Computed values

compound; space group; case; method; atomic volume [A^3/atom]; lab value
Mo2Ag3Co3; Amm2; +1.5% uniaxial strain along [010]; EAM (force field); 15.0; -
ZrC12; Fm-3m; -; LDA; 6.8; -
SeO3; P-421c; at 2 GPa; r2SCAN+D3(BJ); 13.4; SeO3 (P-421c) at ambient pressure: volume 15.32 Å³/atom (diffraction)
ZnAl2SiN4; I-42m; -; optPBE-vdW; 10.6; -
MgZnSn; P63/mmc; -; r²SCAN; 20.4; -
chalcopyrite-type CuPN2; -; -; PET-MAD-S 1.6 (machine-learned potential); 9.5; -
BaLaZnNbO6; P1; under uniaxial strain of -3% in the [001] direction; MACE-MPA-0 (machine-learned potential); 13.8; -
Fe6BSi2; P-62m; -; PBEsol; 10.4; -
Ca2TiSnPN3; Pm; -1.2% (001) biaxial strain; HSE06; 14.6; -
LaMnAl6; P4/mmm; spins ferromagnetic; PBEsol; 19.0; -
CoCu; P-3m1; -; HSE06; 12.4; -
HfTa2NbC3; R3m; -; PBEsol; 12.5; -